First-principles data

Ta₅Ru₃ (space group No. 123) by HSE06 hybrid DFT -> theoretical Eg 0.00 eV
TiCu₂(101̄0) (space group No. 194), 4.2 Å thick film by HSE06 hybrid DFT (remark: doubtful: it includes the strain energy of another functional's geometry) -> surface energy 1.71 J/m²
Cs2MgSnTe4 (space group I-42m), (100) surface, 13.6 Å film by DFT (PBEsol) -> surface energy 0.18 J/m²
Pb2Ta15O32 (space group R-3) by LAK -> D(E) averaged from about 0.4 eV below to about 0.4 eV above EF 0.152 states/eV per atom
Ca₂MgRh₃(101̄0) (space group No. 194), 4.7 Å thick film by DFT (PBEsol) -> surface energy 1.28 J/m²
Cs₃Rb₂AuBi₂(101̄0) (space group No. 166), 5.5 Å thick film by DFT (PBEsol) -> surface energy 0.23 J/m²
LaPdSi (space group No. 109), gadolinium dopant on a lanthanum site (GdLa), Gd doping level: 25% by DFT (PBEsol) -> cell length a 4.186 Å, c 14.54 Å, mean dopant-site bond length (CN = 12) 3.182 Å, ΔV_atom/V_atom -2.071 %
V2MoFe (space group P4/mmm), neutral Mo-on-V antisite, 32-atom cell, from the pure elements by r2SCAN meta-GGA -> formation energy E_f 0.81 eV
Ti₄Nb₄Zn (space group No. 139) by r2SCAN meta-GGA -> D(E) averaged from about 0.2 eV below to about 0.2 eV above EF 1.219 states/eV per atom
Co₅NiGa₆(010) (space group No. 65), 6.0 Å thick film by r2SCAN meta-GGA -> D(E) averaged from about 0.2 eV below to about 0.2 eV above EF 0.537 states/eV per atom, spin polarization near the Fermi level -21.50 %, maximum site-projected spin moment 1.044 μB
Nb₆WPd(100) (space group No. 139), 4.6 Å thick film by HSE12 -> workfunction 4.29 eV
KFeF₃ (space group No. 221) by MS-PBEl -> D(E) averaged from about 0.4 eV below to about 0.4 eV above EF 0.655 states/eV per atom, spin polarization near the Fermi level -100 %, maximum site-projected spin moment 3.718 μB [experiment: ordered moment = 4.42 μB (for Fe)]
MgWRh2 (space group P4/mmm) by DFT-LDA -> D(E) averaged from about 0.2 eV below to about 0.2 eV above EF 0.587 states/eV per atom, mean magnitude of the group velocity on the Fermi surface 5.749 10⁵ m/s, Hill shear modulus 107.1 GPa, E_Hill 271.7 GPa, elastic tensor component C11 399.8 GPa, elastic tensor component C12 95.50 GPa
CuIn₅(100) (space group No. 140), 3.5 Å thick film by r2SCAN meta-GGA -> surface energy 0.56 J/m²
In₂Ga₄AlSb₇ (space group No. 44), neutral vacancy on the antimony sublattice (VSb) (next to 1 Al and 3 Ga), 28-atom supercell, elemental reference states by optPBE-vdW (remark: doubtful: it includes the strain energy of another functional's geometry) -> formation energy E_f 2.04 eV
wolframite-type InVO₄ (space group No. 13) by DD-RSH-CAM -> theoretical maximum gap around the Fermi energy 4.105 eV, theoretical energy separation between the highest filled and lowest empty states 4.105 eV
BaSr₄O₅ (space group No. 12) by DD-RSH-CAM -> theoretical maximum gap around the Fermi energy 5.939 eV, theoretical energy separation between the highest filled and lowest empty states 5.939 eV
CaIrFeGe₂(100) (space group No. 119), 6.1 Å thick film by HSE06 hybrid DFT -> magnetic moment per atom 0.54 μ_B/atom
BiSb₃Si₆S₁₈ (space group No. 143) by r2SCAN meta-GGA -> enthalpy of formation -0.50 eV per atom
Cu2FeSiSe4 (space group Fmm2), neutral Cu-on-Fe antisite, 32-atom cell, from the pure elements by vdW-DF2 (remark: doubtful: it includes the strain energy of another functional's geometry) -> formation energy E_f -0.35 eV
Ni₄ZnO₅, film, in (001) orientation,, around 7 Å thick, {110} surface in the parent cubic setting, substitutional Mn on the outermost Ni sites by PBEsol+U -> magnetic moment per atom 1.40 μ_B/atom
Sc₃HfPt₁₂ (space group No. 123), neutral platinum on the scandium site (PtSc) (site 2 of 2), 32-atom host supercell by r2SCAN meta-GGA -> mean outward displacement of first-shell atoms from the defect site 0.000 Å, greatest distance moved by any host atom 0.047 Å
BeCdSn₂As₄(100) (space group No. 82), 5.8 Å thick film by HSE06 hybrid DFT -> surface energy 0.70 J/m²
YScAg₄ (space group No. 123), hafnium dopant on an yttrium site (HfY), 1/4 substitution by r2SCAN meta-GGA -> cell length a 3.604 Å, c 9.020 Å, mean dopant-site bond length (CN = 10) 2.956 Å, ΔV_atom/V_atom -1.842 %